{"formula": "GaIn₂Sb₃", "sg": "P3m1", "case": "Hf substituting for In (site 2 of 2), 1/8 substitution", "xc": "LDA", "density of electronic states g(E) within roughly 0.4 eV on either side of the Fermi level [states/eV per atom]": 0.269}
{"formula": "Ag₃Zn", "sg": "P6₃/mmc", "xc": "r²SCAN", "remark": "doubtful", "density of electronic states g(E) within roughly 0.4 eV on either side of the Fermi level [states/eV per atom]": 0.246}
{"formula": "RhRu", "sg": "R-3m", "case": "neutral O interstitial, 32 atoms/cell", "xc": "PBE", "density of electronic states g(E) within roughly 0.4 eV on either side of the Fermi level [states/eV per atom]": 1.160}
{"formula": "Ga₄In₂As₃N₃", "sg": "Cm", "xc": "PBE+D3", "density of electronic states g(E) within roughly 0.4 eV on either side of the Fermi level [states/eV per atom]": 0.073}
{"formula": "La2Sb", "sg": "I4/mmm", "case": "As substituting for Sb, 1 in 10", "xc": "r²SCAN", "density of electronic states g(E) within roughly 0.4 eV on either side of the Fermi level [states/eV per atom]": 1.084}
{"formula": "AgMg", "sg": "R-3m", "xc": "PBE", "density of electronic states g(E) within roughly 0.4 eV on either side of the Fermi level [states/eV per atom]": 0.296, "directionally averaged bare plasma frequency [eV]": 8.424, "Drude ħω_p (ab-plane component) [eV]": 8.460, "intraband plasma frequency ωp (E ∥ c) [eV]": 8.351, "ρ × λ (directional average) [10⁻¹⁶ Ω m²]": 9.299, "(ρλ)_ab [10⁻¹⁶ Ω m²]": 9.203}
{"formula": "SnAlZr₆", "sg": "Pm-3", "xc": "r²SCAN", "density of electronic states g(E) within roughly 0.4 eV on either side of the Fermi level [states/eV per atom]": 1.149}
{"formula": "TaSi₄C₅", "sg": "P3m1", "case": "neutral Si on the Ta site, 40 atoms/cell", "xc": "GFN1-xTB (tight binding)", "density of electronic states g(E) within roughly 0.4 eV on either side of the Fermi level [states/eV per atom]": 0.159}
{"formula": "ordered Hf₀.₇₅Zr₀.₂₅C", "sg": "Pmmm", "case": "Sc substituting for Zr, 1/4 substitution", "xc": "PBE", "density of electronic states g(E) within roughly 0.4 eV on either side of the Fermi level [states/eV per atom]": 0.157}
{"formula": "Fe4SnSi3", "sg": "R3", "xc": "PBE", "density of electronic states g(E) within roughly 0.4 eV on either side of the Fermi level [states/eV per atom]": 0.812, "spin polarization ratio near the Fermi energy [%]": -52.89, "largest on-site spin moment [μ_B]": 1.496}
{"formula": "TiN", "sg": "I4/mmm", "case": "S substituting for N, (001)-oriented, in-plane biaxial strain of +0.75%, 1 of 16 sites doped", "xc": "PBEsol", "density of electronic states g(E) within roughly 0.4 eV on either side of the Fermi level [states/eV per atom]": 0.406}
{"formula": "AlAg", "sg": "P3m1", "xc": "PW91+SOC", "density of electronic states g(E) within roughly 0.4 eV on either side of the Fermi level [states/eV per atom]": 0.312}
{"formula": "Co₂PtSi₆", "sg": "Immm", "case": "neutral Si monovacancy (9-fold site), 36 atoms/cell", "xc": "PBE", "density of electronic states g(E) within roughly 0.4 eV on either side of the Fermi level [states/eV per atom]": 0.350}
{"formula": "PtPdSi2", "sg": "P21/m", "case": "neutral Pt-on-Pd antisite, 32-atom cell", "xc": "SCAN", "density of electronic states g(E) within roughly 0.4 eV on either side of the Fermi level [states/eV per atom]": 0.256}
{"formula": "MoNbSe₄", "case": "2D sheet", "xc": "r²SCAN", "density of electronic states g(E) within roughly 0.4 eV on either side of the Fermi level [states/eV per atom]": 0.520}
{"formula": "InGaScSb3", "sg": "I4mm", "case": "Cd substituting for In, 1 in 5", "xc": "PBE", "density of electronic states g(E) within roughly 0.4 eV on either side of the Fermi level [states/eV per atom]": 0.481}
{"formula": "Ni", "xc": "PBE", "density of electronic states g(E) within roughly 0.4 eV on either side of the Fermi level [states/eV per atom]": 1.549, "spin polarization ratio near the Fermi energy [%]": -68.30, "Hill-averaged shear modulus GH [GPa]": 94.00, "Young's modulus (Voigt–Reuss–Hill average) [GPa]": 243.2, "elastic modulus C11 [GPa]": 275.9, "elastic modulus C12 [GPa]": 156.5, "experiment": "shear modulus = 75.8 GPa (polycrystal, 293 K, soft), Young's modulus = 200 GPa (fcc), C11 = 250 GPa (single crystal, 298 K, demagnetised), C12 = 154.9 GPa (single crystal, 300 K)"}
{"formula": "Pd₆SiGe₂", "sg": "P3", "xc": "PBE", "density of electronic states g(E) within roughly 0.4 eV on either side of the Fermi level [states/eV per atom]": 0.233, "mixing enthalpy with respect to P31m Pd₂Si and P31m Pd₂Ge [meV/atom]": 5.042}
{"formula": "C15 Ni₂La", "case": "Pt substituting for Ni, 1/16 substitution", "xc": "PBE", "density of electronic states g(E) within roughly 0.4 eV on either side of the Fermi level [states/eV per atom]": 0.697}
{"formula": "MoWTa", "sg": "I4mm", "xc": "r²SCAN+SOC", "density of electronic states g(E) within roughly 0.4 eV on either side of the Fermi level [states/eV per atom]": 0.414}
{"formula": "Pt2Pd2GeSi3", "sg": "Pm", "case": "under -1.6% of biaxial strain in the (001) plane (on the ordered crystal's own axes)", "xc": "BLYP", "density of electronic states g(E) within roughly 0.4 eV on either side of the Fermi level [states/eV per atom]": 0.281}
{"formula": "SrPt2", "sg": "Fd-3m", "case": "neutral Sr vacancy, 24-atom cell", "xc": "PBE", "density of electronic states g(E) within roughly 0.4 eV on either side of the Fermi level [states/eV per atom]": 0.515}
{"formula": "Ti4CN3", "sg": "P4/mmm", "xc": "PW91", "density of electronic states g(E) within roughly 0.4 eV on either side of the Fermi level [states/eV per atom]": 0.381}
{"formula": "Ga₄PtRhLi₂", "sg": "R-3m", "case": "Sn substituting for Ga (14-fold site), +2% (0001) biaxial strain ({111} of the parent cubic lattice), 1 out of 16 replaced", "xc": "PBEsol", "density of electronic states g(E) within roughly 0.4 eV on either side of the Fermi level [states/eV per atom]": 0.317}
{"formula": "Ni₂CoRuSi₈", "sg": "P2/m", "case": "Cu substituting for Ni (site 2 of 2), 1/4 substitution", "xc": "LDA", "density of electronic states g(E) within roughly 0.4 eV on either side of the Fermi level [states/eV per atom]": 0.279}
{"formula": "Sn₁₃Rh₄Ca₃", "sg": "Pm-3n", "case": "Al substituting for Sn (12-fold site), 1/26 substitution", "xc": "LDA", "density of electronic states g(E) within roughly 0.4 eV on either side of the Fermi level [states/eV per atom]": 0.385}
{"formula": "Ge5C", "sg": "P-62m", "case": "As substituting for C, 25% As", "xc": "GFN1-xTB (tight binding)", "density of electronic states g(E) within roughly 0.4 eV on either side of the Fermi level [states/eV per atom]": 0.166}
{"formula": "Zr₃HfCN₃", "sg": "R3m", "case": "neutral Hf on the Zr site (site 3 of 3), 32 atoms/cell", "xc": "PBEsol", "density of electronic states g(E) within roughly 0.4 eV on either side of the Fermi level [states/eV per atom]": 0.264}
{"formula": "Al₆TaTi", "sg": "P4/mmm", "case": "neutral Ta monovacancy, 32 atoms/cell", "xc": "r²SCAN", "density of electronic states g(E) within roughly 0.4 eV on either side of the Fermi level [states/eV per atom]": 0.293}
{"formula": "Al₃Pd₂NiY₃", "sg": "P-6", "xc": "r²SCAN+rVV10", "density of electronic states g(E) within roughly 0.4 eV on either side of the Fermi level [states/eV per atom]": 0.628, "mixing enthalpy with respect to P-62m YNiAl and P-62m YPdAl [meV/atom]": 12.29}
{"formula": "C15 V₂Zr", "xc": "LDA", "density of electronic states g(E) within roughly 0.4 eV on either side of the Fermi level [states/eV per atom]": 1.863}
{"formula": "SnSiGe2S4Se4", "sg": "Pm", "case": "neutral Sn-on-S antisite (next to 2 Ge and 1 Si), 24-atom cell", "xc": "LDA", "density of electronic states g(E) within roughly 0.4 eV on either side of the Fermi level [states/eV per atom]": 0.240}